DFT results

Formula	Space group	System	Theory	Remark	Volume [Å³ per atom]	measured
AlInGa4PAs5	Pmm2	-	DFT (PBEsol)	-	23	-
GePb5C2	Pmm2	-	r2SCAN meta-GGA	-	26	-
GePb2C2Sn	I-4m2	-	DFT-LDA	-	22	-
AuGaTe2 (gold gallium telluride)	I-42d	-	r2SCAN meta-GGA	-	30	-
Mg2Cd2STe3	Cm	0.5 GPa	r2SCAN meta-GGA	-	31	-
SnGe	P-3m1	at 1 GPa	GFN1-xTB (tight binding)	-	28	-
HfSiC2	P6_3mc	-	PET-OMat-S (machine-learned potential)	-	13	-
PdCuPO	P4/nmm	-	MS-PBEl	-	16	-
BaPdSi3	Fmm2	-	PET-OMat-S (machine-learned potential)	-	20	-
RhSn2	Fm-3m	-2% biaxial strain in the (001) plane	PET-MAD-S 1.6 (machine-learned potential)	-	21	unstrained RhSn2 (I4/mcm): volume = 19.25 Å³/atom (diffraction)
TaVO5 (tantalum vanadium oxide)	P-1	-	PET-MAD-S 1.6 (machine-learned potential)	-	11	TaVO5 (Pnma): volume = 16.19 Å³/atom (diffraction)
Li2SrGeSe2S2	Fmm2	-	DFT (PBEsol)	-	22	-
Na2Pb2S3 (sodium lead sulfide)	C2/m	+0.75% uniaxial strain parallel to [001]	DFT (PBEsol)	-	28	-
BaO (barium oxide)	P6_3mc	-	DFT (PBEsol)	-	24	-
Sr2CuInO3S	P4/nmm	+1.6% (001) biaxial strain	r2SCAN meta-GGA	-	16	-
PbAs2Te4	R-3m	-	r2SCAN+rVV10	-	30	-
Pb3Sn2S2Se3	R3m	-1% (11-20) biaxial strain	HISS+SOC	-	27	-
ZrPtCuAl intermetallic	F-43m	-	r2SCAN meta-GGA	-	16	-
Hf2MnFeRu4	I4/mmm	-	DFT (PBEsol)	-	15	-
Ga5B2As4Sb3	R3m	-	r2SCAN meta-GGA	-	22	-
KCd2InSe2S2	Fmm2	-	HSE06 hybrid DFT	doubtful: it relaxed to a cell whose proportions differ from the given one's by over 8%	29	-
CaMgGe	Pnma	-	DFT-LDA	-	22	-
Sc2In2N (scandium indium nitride)	R-3m	-	r2SCAN+rVV10	-	19	-
InAu2Sb (indium gold antimonide)	Pm	+1.5% uniaxial strain parallel to [010]	rev-vdW-DF2	-	23	-
Cd6Se3TeS2	P31m	-	SG4	-	28	-
ScY3Ga2N6 (scandium yttrium gallium nitride)	P3m1	-	r2SCAN meta-GGA	-	15	-
Mg2HgZn5S8 (magnesium mercury zinc sulfide)	P3m1	-	r2SCAN+rVV10	-	21	-
Ba2AgSbO6	I4/m	-	r2SCAN meta-GGA	-	15	-
Cd7SeTe6	R3m	-	DFT (PBEsol)	-	33	-
β-GaSe	-	-0.75% uniaxial strain parallel to [1-100]	DFT-LDA	-	23	unstrained GaSe (P63/mmc): volume = 24.13 Å³/atom (diffraction)
Ga5Al3Sb4As4	Amm2	-	HSE06 hybrid DFT	-	26	-
Ta2NbWO6	R3	-	PET-MAD-S 1.6 (machine-learned potential)	-	11	-